crystal  space group  system  theory  remark  result  expt.
L12 ZrRh3  Pm-3m  -  PET-OMAD-S (machine-learned potential)  -  incompressibility 212 GPa  -
palmierite-type strontium orthovanadate  -  (0001) biaxial strain, ε = -2.4%  HLE17  -  calculated direct gap E_g,dir 3.802 eV  unstrained Sr3V2O8 (R-3m): optical gap 3.75 eV (powder, diffuse reflectance edge)
tetragonal WRu2Ga  P4/mmm, #123  -  DFT-r2SCAN  -  formation energy from the elements -0.21 eV/atom  -
sanmartinite (zinc tungstate)  -  uniaxially strained by -1.2% along [001]  DFT-PBEsol  without LO-TO splitting  highest-frequency Γ mode without LO–TO splitting 881 cm^-1  unstrained ZnWO4 (wolframite, P2/c): highest zone-centre phonon 906.9 cm⁻¹ (highest Raman-active mode (Ag); infrared modes not listed, Raman spectroscopy)
trigonal In4NP2Sb  P3m1, #156  -  DFT-r2SCAN  -  cell volume per atom 25.1 Å³ per atom  -
orthorhombic CsLi2As  Pmmn, #59  -  DFT (LDA)  -  cell volume per atom 24.9 Å³ per atom  -
tetragonal CaMgSe2  P-4m2, #115  -  DFT-r2SCAN  -  crystal density 3.021 g/cc; mean nearest-neighbour (NN) spacing 2.657 angstrom; average bond length from Mg to its 4 closest atoms 2.602 angstrom; average bond length from Ca to its 4 closest atoms 2.821 angstrom  -
tetragonal HfNbO4  I-4m2, #119  -  AM05  -  average DOS within approximately ±0.2 eV of the Fermi level 0.819 states/eV per atom; G_H 26.42 GPa; E_VRH 75.52 GPa; c11 270.6 GPa; c12 221.8 GPa; c13 155.8 GPa  -
trigonal LaAgZnAs2  P3m1, #156  in the LaAgZnP2 lattice  DFT-HSE06  -  calculated direct gap E_g,dir 1.018 eV  -
tetragonal Ba2IrH5  I4mm, #107  -  DFT-HSE06  doubtful  hole conductivity effective mass (directional harmonic mean) 1.454 m₀  -
PtAu  P4/nmm  2 + 2 superlattice  HSEsol  -  calculated band gap 0.00 eV  Au0.5Pt0.5 (alloy): band gap 0 eV (metallic, no gap)
tetragonal YRh2NiB  P4/mmm, #123  uniaxially strained by +2% along [100]  DFT-r2SCAN  -  unit-cell parameter c 3.954 angstrom; crystal density 8.629 g/cc; mean nearest-neighbour (NN) spacing 2.207 angstrom; shortest Y nearest-neighbour distance 2.869 angstrom; d_max from Y to its first coordination shell 2.977 angstrom; average lateral strain -0.496 %  -
hexagonal ordered In1.5Al0.5O3  P-6m2, #187  uniaxially strained by +1.6% along [11-20]  DFT-r2SCAN  -  lowest zone-center optical phonon frequency (negative if imaginary) 74.48 cm^-1  -
cubic strontium disilicide  -  -  PET-OMAD-S (machine-learned potential)  -  polycrystalline longitudinal elastic wave velocity v_l 5.333 km s⁻¹; transverse wave speed c_T in a polycrystalline solid 2.974 km s⁻¹; Θ_D (elastic) 347.8 K  Debye temperature 380 K (polycrystal, from elastic constants, quoted from Hashimoto et al.)
orthorhombic KScZr2O6  Imm2, #44  -  DFT-r2SCAN  -  cell volume per atom 13.0 Å³ per atom  -
cubic NaSrBi  F-43m, #216  -  DFT (LDA)  doubtful  hole conductivity effective mass (directional harmonic mean) 2.944 m₀  -